Simulation summary

Sr2HfTiO6 (I4/m), +2% uniaxial strain along [110]; GGA-PBE; energy relative to the unstrained cell: 3.664 meV/atom; uniaxial stress, positive in tension: 4.602 GPa
ordered GaP0.4As0.4Sb0.2 (Cm, no. 8), +2% biaxial strain parallel to (001); PET-OMAD-S+D3(BJ) (machine-learned potential); volume: 22.4 Å³/atom
L10 NiPt (P4/mmm); RPBE; density of states within about 0.2 eV of the Fermi level: 1.461 states/eV per atom; mean Fermi velocity: 3.251 10⁵ m/s; spin polarisation near the Fermi level: -63.53 %; largest spin moment on one atom: 0.789 μB; vs observed: Ni0.5Pt0.5 (alloy, Fm-3m): ordered moment 0.28 μB (for Ni, magnetic diffuse neutron scattering)
Bi2Se2Te, sheet, +1.6% biaxial strain in its plane; HSE06@PBE; ionization energy: 6.23 eV
Ni3Sc (Pm-3m, no. 221), using the ScPt3 cell parameters; DFT-LDA; density of states within about 0.2 eV of the Fermi level: 1.482 states/eV per atom; mean Fermi velocity: 1.676 10⁵ m/s; spin polarisation near the Fermi level: -18.86 %; largest spin moment on one atom: 0.098 μB
BaTiO3 (barium titanate) (C2221, no. 20); PET-OMAD-S+D3(BJ) (machine-learned potential); volume: 12.7 Å³/atom; vs observed: BaTiO3 (R3m): volume 12.85 Å³/atom (diffraction)
B2 cobalt monosilicide; GGA-PBEsol; net magnetic moment: 0.22 μB/atom
Zn2La (Imma, no. 74), under an applied pressure of 2 GPa; r²SCAN; lattice constant a: 4.637 Å; lattice constant b: 7.628 Å; lattice constant c: 7.185 Å; density: 7.049 g/cm³; mean distance to the nearest neighbour: 2.746 Å; shortest distance from Zn to its first shell of neighbours: 2.560 Å; vs observed: Zn2La (Imma): a = 4.689, b = 7.638, c = 7.593 Å (diffraction, on the paper's own axes)
α-cobalt sulfate, under an applied pressure of 4.5 GPa; r²SCAN; largest spin moment on one atom: 2.566 μB; vs observed: CoSO4 (α, Cmcm) at ambient pressure: ordered moment 3.3 μB (for Co, 4.2 K)
MgCaSrBaGe2O8 (P3m1, no. 156), using the BaSrCaMgSi2O8 cell parameters; GGA-PBE; mean distance to the nearest neighbour: 1.915 Å; mean distance from the Ge site to its 4 nearest neighbours: 1.756 Å
HfRu2IrO8 (C2/m); PET-OMat-S (machine-learned potential); lowest optical phonon at the zone centre (negative if imaginary): 76.24 cm⁻¹
MoSnSi (P3212); GGA-PBEsol; lowest optical phonon at the zone centre (negative if imaginary): 110.5 cm⁻¹